Formula & Symmetry & Case & measured & Theory & Remark & Result \\
\hline
trigonal Zn$_{2}$SeTe & #156 & uniaxial [0001] strain of +1% & - & LDA & - & ΔE vs. the undeformed cell 0.798 meV/atom; uniaxial stress σ (positive in tension) 1.032 GPa \\
hexagonal WMoS$_{4}$ & #187 & biaxially strained by -1.5% in the (0001) plane & unstrained WMoS4 (alloy, P63/mmc): band gap = 1.4 eV (photoluminescence at ambient conditions) & PBE+D3(BJ) & - & calculated band-gap energy 0.83 eV \\
trigonal Hf$_{3}$Ta$_{2}$S$_{6}$Se$_{4}$ & #156 & biaxially strained by -1.2% in the (0001) plane & - & PBE+D3(BJ) & - & calculated band-gap energy 0.00 eV \\
Ca4ScNbSe8 & C2/m & - & - & PET-MAD-S 1.6 (machine-learned potential) & - & G$_{H}$ 19.04 GPa; polycrystalline Young's modulus (Hill) 50.60 GPa \\
PbBr$_{2}$ (lead(II) bromide) & - & 2D slab, biaxially strained in plane by +2.4% & - & BLYP & - & calculated minimum direct band gap 3.192 eV \\
half-Heusler TiCoSb & F-43m & at 4 GPa & - & r²SCAN & - & calculated band-gap energy 1.24 eV \\
Au5AgSn6 & P-3m1 & - & - & PBE & - & formation enthalpy -0.17 eV per atom \\
orthorhombic InAlSb$_{2}$ & #46 & - & - & PBE & - & energy per atom referenced to the P$\bar{4}$m2 atomic arrangement 3.924 meV/atom \\
rhombohedral LuSbO$_{3}$ & #148 & - & - & MACE-MPA-0 (machine-learned potential) & - & G$_{H}$ 35.28 GPa; polycrystalline Young's modulus (Hill) 85.48 GPa; elastic constant C$_{11}$ 152.8 GPa; elastic constant C$_{12}$ 68.01 GPa; elastic constant C$_{13}$ 12.24 GPa; elastic constant C$_{33}$ 48.71 GPa \\
hexagonal Zr$_{2}$InC & #194 & cell parameters taken from Ti$_{2}$InC & - & PBEsol & - & N(E) within ~0.2 eV of E$_{F}$ 0.360 states/eV per atom \\
hexagonal diamond (carbon) & - & 2 GPa & C (diamond, Fd-3m) at ambient pressure: hole mass = 0.75 m_e (298 K) & PBEsol & - & hole effective mass (harmonic mean over directions) 0.453 mₑ \\
tetragonal Na$_{2}$ScBiSb & #129 & biaxially strained by +1.6% in the (001) plane & - & PBE & - & N(E) within ~0.2 eV of E$_{F}$ 0.834 states/eV per atom \\
tetragonal Hf$_{2}$GeSiTe$_{2}$ & #115 & biaxially strained by +2% in the (001) plane & - & PET-MAD-S 1.6 (machine-learned potential) & doubtful: it relaxed to a cell whose proportions differ from the given one's by over 8% & ΔE vs. the undeformed cell 9.647 meV/atom; mean biaxial stress (tension positive) 3.279 GPa \\
rhombohedral CdMg$_{4}$S$_{4}$Te & #160 & - & - & PBE & - & conduction-band effective mass 0.20 mₑ \\
Na2O & Pn-3m & on the lattice of Ag2O & - & PBEsol & - & elastic constant C$_{11}$ 47.19 GPa; elastic constant C$_{12}$ 67.63 GPa; elastic constant C$_{44}$ 7.86 GPa \\
cubic KNaO & #216 & 15 GPa & - & PBE+D3(BJ) & - & cell volume per atom 14.3 Å^3/atom \\